Calculated properties

* Na2Fe3F8 [C2/m]: HSE06 theoretical band gap 3.2 eV
* CsNaTcI6 [P312]: HSE06 theoretical band gap 2.2 eV
* Sr4Fe4O11 [Pnnm]: HSE06 theoretical band gap 0.7 eV
* YCo [Pm-3m]: r2SCAN theoretical band gap 0.0 eV
* sodium plumbite (Na2PbO2) [Pbcn]: HSE06 theoretical band gap 3.4 eV
* Mg30MnFeO32 [Pmmm]: HSE06 theoretical band gap 3.8 eV
* Bi3TiTaO9 [P21]: HSE06 theoretical band gap 4.1 eV
* C22H22O4 [P-1]: HSE06 theoretical band gap 3.0 eV
* TmTiO3Cl [C2/m]: HSE06 (remark: 4f levels left out) theoretical band gap 4.8 eV
* Sr11InP9 [Iba2]: HSE06 theoretical band gap 2.0 eV
* C8H8HoNO9 [P-1]: HSE06 (remark: 4f levels left out) theoretical band gap 3.8 eV
* Ni2PtSe4 [P-1]: HSE06 theoretical band gap 0.0 eV
* TlMgInCl6 [P-31c]: HSE06 theoretical band gap 4.2 eV
* Hf2NbPt [P4/mmm]: r2SCAN theoretical band gap 0.0 eV
* TlCu6O8Cl [Fm-3m]: HSE06 theoretical band gap 0.0 eV
* KCrS3 [Immm]: HSE06 theoretical band gap 1.9 eV
* Fr4Ca3Br10 [I4/mmm]: HSE06 theoretical band gap 5.4 eV
* Ba(NH3)2(BH4)2 [Pnc2]: HSE06 theoretical band gap 7.0 eV
* Rb2La2IrO7 [R-3c]: HSE06 theoretical band gap 2.2 eV
* NaEuAsS4 [Ama2]: HSE06 theoretical band gap 1.4 eV
* YBi3Ti3O12 [Pc]: HSE06 theoretical band gap 3.9 eV
* Cu2Cd3Br8 [C2/m]: HSE06 theoretical band gap 2.9 eV
* Bi3O4F [P2/c]: GW (G₀W₀@r2SCAN) theoretical band gap 3.9 eV
* Mg2CdS3 [Fdd2]: HSE06 theoretical band gap 3.6 eV
* BaAs2S4 [P1]: HSE06 theoretical band gap 2.7 eV
* RbRuS2 [C2/c]: HSE06 theoretical band gap 1.0 eV
* Cd3ZnO4 [P-43m]: HSE06 theoretical band gap 1.2 eV [lab value: Cd3ZnO4 (alloy, Fm-3m): optical gap = 2.8 eV]
* Rb3Cu2F7 [I4/mmm]: HSE06 theoretical band gap 2.7 eV
* TlSnAsTe3 [P21/m]: r2SCAN+rVV10 theoretical band gap 0.0 eV
* CaFe2Cl6 [C2/m]: HSE06 theoretical band gap 3.4 eV
* Li2CuSn [F-43m]: r2SCAN theoretical band gap 0.0 eV
* Ni(O2)F [C2221]: HSE06 theoretical band gap 0.0 eV